DFT results

GaAlNP [P3m1] by PBEsol0 (remark: doubtful: the run may have ended in a false, metastable or unconverged electronic or spin state) -> calculated band gap 0.80 eV
Zn$_{2}$TiSiO$_{6}$ [P4/mmm] by rigid-ion Morse (force field) (remark: without LO-TO splitting) -> top optical phonon 915 cm-1
CsTlI3 [Pm-3m] by PBE -> volume 49.7 Å³/atom
tetragonal Ag2ZnGeS4 [I-4, No. 82], -1.5% (001) biaxial strain by LDA -> strain normal to the (001) plane 2.226 %
cubic perovskite SrNbO$_{3}$, uniaxial strain ∥ [110]: -1% by PET-OMAD-S (machine-learned potential) -> lowest optical phonon at the zone centre (negative if imaginary) 70.15 cm⁻¹
ZrNb$_{2}$CN$_{2}$ [P3m1] by r2SCAN -> volume 11.4 Å³/atom
cubic perovskite strontium stannate, at a pressure of 7.5 GPa by HSE06@PBE -> calculated band gap 3.33 eV; vs lab value: SrSnO3 (Pnma): optical gap 3.88 eV (298 K, direct allowed transition, undoped, UV-visible absorption)
MgPbO2 [P4mm] by vdW-DF-cx -> lowest optical phonon at the zone centre (negative if imaginary) 183.3 cm⁻¹
ZnSiO3 [R32], -3% uniaxial strain along [0001] by rigid-ion Morse (force field) -> volume 8.8 Å³/atom; vs lab value: unstrained ZnSiO3 (C2/c): volume 11.05 Å³/atom (diffraction)
SrCaF4 [R-3m] by PBE (remark: without LO-TO splitting) -> top optical phonon 312 cm-1
Ti$_{2}$W$_{5}$ [Fmmm] by PET-OMAD-S (machine-learned potential) -> lowest optical phonon at the zone centre (negative if imaginary) 36.92 cm⁻¹
Cd$_{4}$GeSiO$_{8}$ [P3m1] by PBEsol -> calculated band gap 1.02 eV
V$_{4}$SSe$_{7}$ [P3m1], in the Nb$_{4}$SSe$_{7}$ lattice by PBE+D3(BJ) -> density of states within about 0.4 eV of the Fermi level 0.466 states/eV per atom, spin polarisation near the Fermi level -21.76 %, largest spin moment on one atom 0.939 μB
MgSnF$_{4}$ [Pmn2$_{1}$], in the MgGeF$_{4}$ lattice by HSE06@PBE -> calculated smallest direct gap 4.684 eV
CdZnF$_{4}$ [Cmmm], at a pressure of 3 GPa by HSE06@PBE -> calculated band gap 5.34 eV
WNb$_{3}$ [P4/mmm] by PBEsol -> density of states within about 0.2 eV of the Fermi level 1.085 states/eV per atom
WFe [Cmmm], +2% uniaxial strain along [001] by PBEsol -> density of states within about 0.4 eV of the Fermi level 0.800 states/eV per atom, largest spin moment on one atom 1.968 μB, energy relative to the unstrained cell 4.229 meV/atom, uniaxial stress, positive in tension 5.109 GPa
Ca2AgBiO4 [Pmc21] by PBEsol -> volume 14.4 Å³/atom
PbTiCSn [P3m1], at a pressure of 2 GPa by rev-vdW-DF2 -> density of states within about 0.4 eV of the Fermi level 0.592 states/eV per atom
CaMgZnN2 [P2/c] by PBEsol -> hole mass (harmonic mean over directions) 0.401 m_e
Ge$_{6}$SSe$_{2}$Te$_{3}$ [C2/m] by PBE0@PBE (remark: doubtful: the step to a band edge, which was taken from another method's bands, may not hold here) -> calculated band gap 1.14 eV
lithium indium oxide (LiInO$_{2}$) [I4$_{1}$/amd], ε$_{biax}$ = +2.4% in the (001) plane, all other strains zero by RPBE -> mean electron mass 0.27 m_e
BiSbSe$_{3}$, 2D sheet by PBEsol -> mean electron mass 0.11 m_e
La$_{3}$Ni$_{2}$B$_{2}$N$_{3}$ [I4/mmm], biaxially strained by -1.2% in the (001) plane by LDA -> density of states within about 0.2 eV of the Fermi level 0.404 states/eV per atom, energy relative to the unstrained cell 3.638 meV/atom, mean in-plane stress, positive in tension -3.604 GPa
Si5C3 [P-43m], -1.5% biaxial strain in the (001) plane by PET-OMat-S (machine-learned potential) -> energy relative to the unstrained cell 5.611 meV/atom, mean in-plane stress, positive in tension -4.806 GPa
EuSrSe$_{2}$ [P4/mmm] by r2SCAN -> density of states within about 0.2 eV of the Fermi level 0.197 states/eV per atom, mean Fermi velocity 1.326 10⁵ m/s, spin polarisation near the Fermi level 93.96 %, largest spin moment on one atom 6.865 μB
ScInN$_{2}$ [I4$_{1}$/amd] by PBE -> calculated smallest direct gap 1.778 eV
GaB$_{12}$C$_{2}$ [R$\bar{3}$m] by PBEsol -> density of states within about 0.4 eV of the Fermi level 0.126 states/eV per atom
potassium iodide (KI), 2D sheet by HSEsol -> calculated band gap 5.08 eV
IrNi$_{2}$ [I4/mcm] by r2SCAN (remark: doubtful: it includes the strain energy of another functional's geometry) -> energy of formation 0.40 eV/atom
beta-SbO2 [C2/c], +3% uniaxial strain along [100], other dimensions held by PBEsol -> mean distance to the nearest neighbour 2.015 Å, shortest distance from Sb to its first shell of neighbours 1.983 Å, longest distance from Sb to its first shell of neighbours 2.234 Å
In2GaN2Sb [P3m1] by PET-MAD-S 1.6 (machine-learned potential) -> energy of formation -0.12 eV/atom